First-principles data

| crystal | space group | system | method | remark | result | measured |
|---|---|---|---|---|---|---|
| 4H-SiC | - | (0001)-plane biaxial strain: -1.5% | DFT (PBE) | - | lowest zone-center optical phonon frequency (negative if imaginary) 190.5 cm^-1; average high-frequency dielectric constant 7.071 | unstrained SiC (4-layer polytype, P63mc): electronic permittivity = 6.78 (along c, fit to measured refractive indices) |
| tiemannite (HgSe) | - | (001)-plane biaxial strain: +2.4% | r2SCAN meta-GGA | doubtful: differences from other cells or methods may come from unequal k-meshes, smearings or other settings | lowest zone-center optical phonon frequency (negative if imaginary) 105.7 cm^-1 | - |
| HgPbSe2 | - | 2D sheet | PBEsol+D3 | - | lowest zone-center optical phonon frequency (negative if imaginary) 11.50 cm^-1 | - |
| Al5ScN6 | R3 | - | SevenNet-l3i5+D3(BJ) (machine-learned potential) | - | lowest zone-center optical phonon frequency (negative if imaginary) 181.4 cm^-1 | - |
| HgCaOS | P63mc | (0001)-plane biaxial strain: -0.8% | DFT (PBEsol) | - | lowest zone-center optical phonon frequency (negative if imaginary) 18.72 cm^-1 | - |
| CaF2-type CoSi2 | - | (001)-plane biaxial strain: -1.6% | PET-MAD-S 1.6 (machine-learned potential) | - | lowest zone-center optical phonon frequency (negative if imaginary) 284.1 cm^-1 | - |
| zinc-blende InAs | F-43m | +3% biaxial strain in the (110) plane | SevenNet-l3i5 (machine-learned potential) | - | lowest zone-center optical phonon frequency (negative if imaginary) 187.1 cm^-1 | - |
| Zn2CdMg2S5 | Imm2 | - | MACE-MPA-0 (machine-learned potential) | - | lowest zone-center optical phonon frequency (negative if imaginary) 47.10 cm^-1 | - |
| NbZrTi2O8 | Imm2 | - | SevenNet-0 (machine-learned potential) | - | lowest zone-center optical phonon frequency (negative if imaginary) 77.28 cm^-1 | - |
| AlGa2As3 | Imm2 | uniaxial strain ∥ [010]: -1.6% | DFT (PBEsol) | - | lowest zone-center optical phonon frequency (negative if imaginary) 73.12 cm^-1 | - |
| Al2Ga2InSb5 | Imm2 | - | MACE-MPA-0 (machine-learned potential) | - | lowest zone-center optical phonon frequency (negative if imaginary) 41.98 cm^-1 | - |
| Ni2Pd | Immm | - | SevenNet-l3i5 (machine-learned potential) | - | lowest zone-center optical phonon frequency (negative if imaginary) 138.7 cm^-1 | - |
| willemite-II Si3N4 | I-43d | (001)-plane biaxial strain: +1% | DFT (PBE) | - | lowest zone-center optical phonon frequency (negative if imaginary) 273.9 cm^-1; average high-frequency dielectric constant 4.716 | unstrained Si3N4 (phase not stated): electronic permittivity = 4 |
| Pt2Ni2GeSi3 | Pm | - | PET-OMat-S (machine-learned potential) | - | lowest zone-center optical phonon frequency (negative if imaginary) 74.40 cm^-1 | - |
| Al3PAs2 | P3m1 | - | PET-MAD-S 1.6 (machine-learned potential) | - | lowest zone-center optical phonon frequency (negative if imaginary) 68.93 cm^-1 | - |
| GeSi3 | P3m1 | (0001)-plane biaxial strain: +3% | DFT (PBE) | - | lowest zone-center optical phonon frequency (negative if imaginary) 85.18 cm^-1 | - |
| AuHf2 | I4/mmm | ε_biax = +1.5% in the (001) plane, all other strains zero | PET-MAD-S 1.6 (machine-learned potential) | - | lowest zone-center optical phonon frequency (negative if imaginary) 78.10 cm^-1 | - |
| AlB2-type YSi2 | - | - | DFT (PBEsol) | - | lowest zone-center optical phonon frequency (negative if imaginary) 137.3 cm^-1 | - |
| theta-TaN | P-6m2 | +2.4% uniaxial deformation along [1-100], cell otherwise fixed | MACE-MPA-0 (machine-learned potential) | - | lowest zone-center optical phonon frequency (negative if imaginary) 397.7 cm^-1 | - |
| 2H-AlCuO2 | P63/mmc | - | DFT (PBEsol) | - | lowest zone-center optical phonon frequency (negative if imaginary) 75.02 cm^-1; average high-frequency dielectric constant 5.740; static refractive index n(0) averaged over directions 2.396; birefringence (ne − no) -0.361 | AlCuO2 (R-3m): electronic permittivity = 3.6 (single crystal, along c, refractive index from interference fringes) |
| sylvanite AgAuTe4 | - | +1.5% uniaxial deformation along [010], cell otherwise fixed | PET-OMAD-S+D3(BJ) (machine-learned potential) | doubtful: it relaxed to a cell whose proportions differ from the given one's by over 8% | lowest zone-center optical phonon frequency (negative if imaginary) 39.59 cm^-1 | - |
| NaGa4 | I4/mmm | - | DFT (PBEsol) | - | lowest zone-center optical phonon frequency (negative if imaginary) 58.16 cm^-1 | - |
| HgZn5Se2Te4 | P3m1 | - | Stillinger-Weber (force field) | - | lowest zone-center optical phonon frequency (negative if imaginary) 27.75 cm^-1 | - |
| Ta5ZrC6 | P-3m1 | - | PET-OMAD-S (machine-learned potential) | - | lowest zone-center optical phonon frequency (negative if imaginary) 71.05 cm^-1 | - |
| tetragonal TiBaO3 | - | ε_biax = +2.4% in the (100) plane, all other strains zero | PBE+U | - | lowest zone-center optical phonon frequency (negative if imaginary) -158.5 cm^-1 | - |
| TiCr2NbO8 | Cmmm | - | DFT (PBEsol) | - | lowest zone-center optical phonon frequency (negative if imaginary) -55.91 cm^-1 | - |
| Ga2InP3 | I-4m2 | - | r2SCAN+D3(BJ) | - | lowest zone-center optical phonon frequency (negative if imaginary) 76.50 cm^-1; average high-frequency dielectric constant 9.473; static refractive index n(0) averaged over directions 3.078 | - |
| Ba2SbI | P4/mmm | - | DFT (PBE) | - | lowest zone-center optical phonon frequency (negative if imaginary) 36.33 cm^-1 | - |
| MgGeN2 | P3m1 | - | DFT (PBE) | - | lowest zone-center optical phonon frequency (negative if imaginary) 157.4 cm^-1 | - |
| WHf3O8 | Amm2 | - | PET-OMat-S (machine-learned potential) | - | lowest zone-center optical phonon frequency (negative if imaginary) 90.39 cm^-1 | - |
| AlVLa2O6 | P4/mmm | - | MACE-MPA-0 (machine-learned potential) | - | lowest zone-center optical phonon frequency (negative if imaginary) 38.93 cm^-1 | - |
| Ni2Mn | P-3m1 | - | MEAM (force field) | - | lowest zone-center optical phonon frequency (negative if imaginary) 123.0 cm^-1 | - |